Calculated properties

crystal, symmetry, case, theory, remark, result, experimental value
Sr2ZrRuO6, C2/m, +1% uniaxial strain along [100], MACE-MPA-0 (machine-learned potential), -, energy relative to the unstrained structure 0.681 meV atom⁻¹; uniaxial stress (tension positive) 1.618 GPa, -
face-centered cubic platinum, -, -, LDA, -, "electronic DOS in a window of about ±0.2 eV centered on the Fermi energy 1.746 states/eV per atom; average band velocity magnitude at E_F 4.520 10⁵ m/s; intraband plasma frequency ω_p (isotropic average) 9.050 eV; product of resistivity and electron mean free path, averaged over directions 3.369 10⁻¹⁶ Ω m²", "plasma energy 6.6 eV (300 K, infrared Drude fit)"
Ta3HfSi4, Pmmm, -, LDA, -, electronic DOS in a window of about ±0.2 eV centered on the Fermi energy 0.427 states/eV per atom, -
ZnAuLa2, P4/mmm, -, PET-OMat-S (machine-learned potential), -, elastic modulus C44 21.55 GPa; VRH Poisson's ratio 0.332; longitudinal acoustic velocity (polycrystalline average) 3.035 km s⁻¹; isotropic aggregate V_S 1.523 km s⁻¹; θ_D from the mean sound velocity 169.9 K, -
CuAu-ordered GaP0.5As0.5, P-4m2, +1.6% biaxial strain parallel to (001), HSE06@PBE, -, calculated band gap 1.3 eV, "unstrained GaP0.5As0.5 (alloy, F-43m): band gap 2.05 eV"
ReWSe4, P-6m2, -, PBEsol, -, electronic DOS in a window of about ±0.2 eV centered on the Fermi energy 0.564 states/eV per atom; largest local magnetic moment (spin contribution) 0.000 Bohr magnetons, -
CsCl-type titanium aluminide, -, -, AM05, -, electronic DOS in a window of about ±0.2 eV centered on the Fermi energy 1.163 states/eV per atom; average band velocity magnitude at E_F 2.631 10⁵ m/s; total energy with respect to the P-6m2 structure -21.39 meV atom⁻¹, -
willemite-II silicon nitride, -, -, GLLB-SC, -, calculated min. direct gap 7.076 eV, "Si3N4 (c (cubic), Fd-3m): band gap 4.8 eV"
HfZrSe4, R-3m, at 6 GPa, PBEsol, -, electronic DOS in a window of about ±0.2 eV centered on the Fermi energy 0.360 states/eV per atom, -
ordered GaP0.25As0.5Sb0.25, Pmm2, lattice fixed to that of Al4PAs2Sb, PBE, -, calculated band gap 0.0 eV, -
Cd3S2Se, P3m1, +1% [0001] uniaxial strain, Stillinger-Weber (force field), -, energy relative to the unstrained structure 0.863 meV atom⁻¹; uniaxial stress (tension positive) 1.047 GPa, -
HfTi3, P4/mmm, +6.75% shear strain between [110] and [001], AM05, -, electronic DOS in a window of about ±0.2 eV centered on the Fermi energy 1.664 states/eV per atom; energy relative to the unstrained structure 15.23 meV atom⁻¹; tangential stress 3.950 GPa, -
Ga5AlP4As2, P3m1, +0.8% uniaxial strain along [11-20], HSE06@PBE, -, calculated min. direct gap 1.491 eV, -
MoSSe, -, free-standing 2D crystal, PBEsol, doubtful, EA 3.6 eV, -
Si4CGe3, Amm2, +0.5% [010] uniaxial strain, PBEsol, -, electronic DOS in a window of about ±0.2 eV centered on the Fermi energy 0.126 states/eV per atom; energy relative to the unstrained structure 0.245 meV atom⁻¹; uniaxial stress (tension positive) 0.810 GPa, -
CoPt, Pm-3m, -, WC, -, ΔH_f 0.1 eV/atom, CoPt (P4/mmm): formation enthalpy -25 kJ/mol (thermochemical compilation)
CuAsF4, Cmmm, under an applied pressure of 3 GPa, PBE, -, average volume per atom 14 Å^3/atom, -
ordered Ge0.625Sn0.375, P3m1, -, PBE, -, a 4.306 angstrom; c-axis length 14.16 angstrom; density 5.253 g/cm^3; average nearest-neighbor distance 2.582 angstrom; shortest Ge–X distance (X in the first shell) 2.488 angstrom; distance from Ge to its farthest first-shell neighbor 2.697 angstrom, -
Zr2FeCuO6, R3, -, PBE, -, min. optical phonon freq. at Γ (imag. as negative) 75.72 cm-1, -
GaIn2As2Sb, P-3m1, "-2.4% biaxial strain in (0001), no Poisson relaxation", r2SCAN, -, electronic DOS in a window of about ±0.2 eV centered on the Fermi energy 0.407 states/eV per atom; average in-plane stress (tensile positive) -4.086 GPa, -
In3CrMn2O9, Cmcm, -, PBE+U, -, ΔH_f -2.0 eV/atom, -
K2TaNbO6, P4/mmm, -, PET-MAD-S 1.6+D3(BJ) (machine-learned potential), -, average volume per atom 13 Å^3/atom, -
cubic perovskite cesium calcium chloride, Pm-3m, -, SCAN, -, compression modulus 29 GPa, "bulk modulus 25.3 GPa (cubic perovskite, 290 K, high-pressure neutron powder diffraction)"
In2GaP2Sb, I4mm, -, PW91, doubtful: it includes the strain energy of another functional's geometry, ΔH_f 0.1 eV/atom, -
B2NP, Pmm2, under an applied pressure of 0.5 GPa, GFN1-xTB (tight binding), doubtful, average volume per atom 12 Å^3/atom, -
VHfTaSe6, P3m1, -, optB88-vdW, -, electronic DOS in a window of about ±0.2 eV centered on the Fermi energy 0.454 states/eV per atom; spin polarisation in the vicinity of the Fermi level 37.67 %; largest local magnetic moment (spin contribution) 1.255 Bohr magnetons, -
Ti3W2Si3, P63/mcm, -, PBE, -, ΔH_f -0.6 eV/atom, -
TaPtS4, P2/m, -, rev-vdW-DF2, -, electronic DOS in a window of about ±0.2 eV centered on the Fermi energy 0.569 states/eV per atom, -
KLiBi2O6, R3, -, MACE-MPA-0 (machine-learned potential), -, average volume per atom 14 Å^3/atom, -
Pt2HfSSe5, -, free-standing 2D crystal, PBE, doubtful, ionization energy 5.5 eV, -
ordered Zr0.5Ti0.5Si0.5Ge0.5, Pm, +1.6% axial strain along [010] at fixed cross-section, PBEsol, -, electronic DOS in a window of about ±0.4 eV centered on the Fermi energy 0.417 states/eV per atom; energy relative to the unstrained structure 3.054 meV atom⁻¹; uniaxial stress (tension positive) 3.655 GPa, -
ordered In0.5Al0.5P0.5As0.5, P3m1, -, HSE06@PBE, -, calculated band gap 1.3 eV, -